{"compound": "PAsO4", "space_group": "Pnma", "system": "sheet, 3 layers", "method": "HSE06@PBE", "calculated bandgap [eV]": 5.87}
{"compound": "Ga3AlN3P(010)", "space_group": "Cm, no. 8", "system": "5.0 Å film", "method": "DFT (r2SCAN)", "calculated bandgap [eV]": 1.71}
{"compound": "Zn5S3Se2", "space_group": "R3m, no. 160", "method": "DFT-PBE", "calculated bandgap [eV]": 1.39}
{"compound": "In4TeSeS2", "space_group": "Cm, no. 8", "system": "sheet, 1 layer", "method": "HSE06@PBE", "calculated bandgap [eV]": 2.04}
{"compound": "sodium lithium gallium arsenide Na2LiGaAs2", "space_group": "Cmce, no. 64", "system": "(110) surface, 4.6 Å film", "method": "DFT-PBE", "calculated bandgap [eV]": 0.81}
{"compound": "CdZn2SSe2(010)", "space_group": "Cm, no. 8", "system": "4.1 Å film", "method": "HSE06+D3(BJ)", "calculated bandgap [eV]": 3.29}
{"compound": "1T-HfSe2", "system": "sheet, 3 layers", "method": "PBE0@PBE", "calculated bandgap [eV]": 1.81, "observed": "bulk HfSe2 (P-3m1): band gap = 1.1 eV"}
{"compound": "bismuth gallium oxide BiGaO3", "space_group": "R3c, no. 161", "method": "hybrid DFT (HSE06)", "calculated bandgap [eV]": 4.34}
{"compound": "anti-CdI2-type Ag2F(11-20)", "system": "7.4 Å film", "method": "DFT-PBEsol", "calculated bandgap [eV]": 0.00, "observed": "bulk Ag2F (P-3m1): band gap = 0 eV (a metal, no gap)"}
{"compound": "tetragonal SrHfO3", "method": "DFT (LDA)", "calculated bandgap [eV]": 4.08, "observed": "SrHfO3 (cubic perovskite, Pm-3m): band gap = 6.1 eV"}
{"compound": "PbSnSTe", "space_group": "R3m", "system": "(11-20) surface, 8.6 Å film", "method": "DFT-PBEsol", "calculated bandgap [eV]": 0.80}
{"compound": "rock-salt ZnO(110)", "space_group": "Fm-3m, no. 225", "system": "6.0 Å film", "method": "DFT-PBE", "remark": "doubtful: the gap is so narrow that the bands may be crossed or inverted", "calculated bandgap [eV]": 0.07, "observed": "bulk ZnO (P63mc): band gap = 3.37 eV (300 K)"}
{"compound": "W4SeTe7", "space_group": "Pm, no. 6", "system": "sheet, 2 layers", "method": "optB86b-vdW", "calculated bandgap [eV]": 0.00}
{"compound": "W-Ga compound W2Ga5", "system": "(100) film, about 14 Å thick, with Si for the outermost Ga", "method": "r²SCAN+rVV10", "calculated bandgap [eV]": 0.00}
{"compound": "Sc2TaNbO8", "space_group": "C222", "method": "hybrid DFT (HSE06)", "calculated bandgap [eV]": 3.74}
{"compound": "InSnO3I", "space_group": "Pmmm, no. 47", "method": "DFT-PBEsol", "calculated bandgap [eV]": 0.00}
{"compound": "B1 AgCl(001)", "system": "13.6 Å film", "method": "DFT-PBEsol", "calculated bandgap [eV]": 0.83, "observed": "bulk AgCl (Fm-3m): band gap = 3.25 eV"}
{"compound": "Hf2S3Se", "space_group": "Cm, no. 8", "system": "sheet, 3 layers", "method": "PBE0@PBE", "calculated bandgap [eV]": 2.42}
{"compound": "w-BN", "space_group": "P63mc, no. 186", "method": "HSE06@PBE", "calculated bandgap [eV]": 6.52, "observed": "BN (phase not stated): band gap = 6.0 eV"}
{"compound": "K6MnCl8", "space_group": "Fm-3m", "method": "DFT-PBEsol", "calculated bandgap [eV]": 2.55}
{"compound": "tin sulfide SnS2", "space_group": "Fd-3m, no. 227", "method": "HSE06@PBE", "calculated bandgap [eV]": 2.02, "observed": "SnS2 (P-3m1): band gap = 2.2 eV (n-type)"}
{"compound": "Li2SiGeO5", "space_group": "Cc, no. 9", "method": "HSE06@PBE", "calculated bandgap [eV]": 6.25}
{"compound": "cobalt silicide Co3Si", "space_group": "P63/mmc, no. 194", "method": "r²SCAN+rVV10", "calculated bandgap [eV]": 0.00, "observed": "Co3Si (phase not stated): band gap = 0 eV (metallic, no gap)"}
{"compound": "tungsten molybdenum sulfide WMoS4", "space_group": "Cm, no. 8", "method": "HSE06@PBE", "calculated bandgap [eV]": 1.32, "observed": "WMoS4 (alloy, P63/mmc): band gap = 1.4 eV (photoluminescence at ambient conditions)"}